Computed values

HSE06 predicts that Sn2GeC5 in Amm2, no. 38 has a calculated band gap of 0.58 eV. PBEsol predicts that Fe7Al in I4/mmm (+2.4% biaxial strain in the (001) plane) has a magnetic moment of 1.87 μB/atom. SCC-DFTB+LJ (tight binding) gives C26H34N4 in P-1, no. 2 (under an applied pressure of 3 GPa) a calculated band gap of 1.89 eV. PBEsol gives ZrMn4In in F-43m, no. 216 (uudd state) a volume of 13.7 Å³/atom. r²SCAN predicts that scandium phosphate in Cmcm, no. 63 has a volume of 11.8 Å³/atom. As measured, ScPO4 (I41/amd) has a volume of 10.43 Å³/atom (diffraction). PET-OMAD-S (machine-learned potential) gives MgHgPt3Si in R3m, no. 160 an elastic constant C44 of 44.00 GPa, a Poisson's ratio (Hill average) of 0.337, a longitudinal speed of sound in a polycrystal of 4.189 km/s, a transverse speed of sound in a polycrystal of 2.079 km/s and an elastic Debye temperature of 274.6 K. r2SCAN+D3(BJ) gives Zr2TiPtSe8 in P2/m, no. 10 (under an applied pressure of 2 GPa) a density of states within about 0.4 eV of the Fermi level of 0.179 states/eV per atom. r²SCAN gives Y2SiMoO8 in I-4 (remark: doubtful) a hole mass (harmonic mean over directions) of 4.115 m_e. PBEsol predicts that Ti5Pt4NiGe5 in R3m, no. 160 (under an applied pressure of 3 GPa) has a calculated band gap of 0.84 eV. PBEsol gives Zr2Ag2Tl3Sn in Fmmm, no. 69 a volume of 21.0 Å³/atom. r²SCAN predicts that Al3B4P5As2 in Imm2, no. 44 has a volume of 15.7 Å³/atom. r²SCAN gives Mg2ZrTaN4 in Imma, no. 74 (Imma-ordered, unlike-pair fraction 46%) a volume of 10.9 Å³/atom. DSH gives C2H5NO2 in P1, no. 1 (under an applied pressure of 4 GPa) a calculated smallest direct gap of 9.365 eV. PET-OMAD-S (machine-learned potential) predicts that Sr3Ag2Zn2As4 in P-3m1, no. 164 has an elastic constant C44 of 28.59 GPa, a Poisson's ratio (Hill average) of 0.259, a longitudinal speed of sound in a polycrystal of 4.079 km/s, a transverse speed of sound in a polycrystal of 2.326 km/s and an elastic Debye temperature of 269.3 K. PET-OMAD-S (machine-learned potential) predicts that YCo in Cmcm, no. 63 (uniaxial ε_[100] = -3%, ε⊥ = 0) has an energy relative to the unstrained cell of 5.224 meV/atom and a uniaxial stress, positive in tension of -2.716 GPa. r²SCAN gives Sr7In3O2 in Cmmm, no. 65 (uniaxial ε_[100] = +2%, ε⊥ = 0) a mean distance to the nearest neighbour of 2.801 Å, a shortest distance from In to its first shell of neighbours of 3.398 Å and a longest distance from In to its first shell of neighbours of 3.797 Å. PBEsol gives Fe2CoPd3Ni2 in R3m, no. 160 (under an applied pressure of 6 GPa) a calculated band gap of 0.00 eV. HSE06 predicts that Ni4Au2Ag3 in C2/m, no. 12 (remark: doubtful) has a volume of 15.3 Å³/atom. MACE-MPA-0 (machine-learned potential) gives Re3Pd5 in Cmmm a bulk modulus of 232 GPa. DD-r2SCANH gives lead zirconate in Amm2, no. 38 a calculated band gap of 4.27 eV. HSE12s gives K3Tl3H4F2 in C2, no. 5 a calculated smallest direct gap of 0.706 eV. rVV10 predicts that C12H12O4 in C2/m (at 4.5 GPa) has a calculated band gap of 4.05 eV. PET-OMat-S (machine-learned potential) predicts that Ag2PbVO4 in P-6m2, no. 187 (remark: without LO-TO splitting) has a highest zone-center phonon of 673 cm-1. PBEsol predicts that Sc4TiMnPt6 in P-3m1, no. 164 has a volume of 16.7 Å³/atom.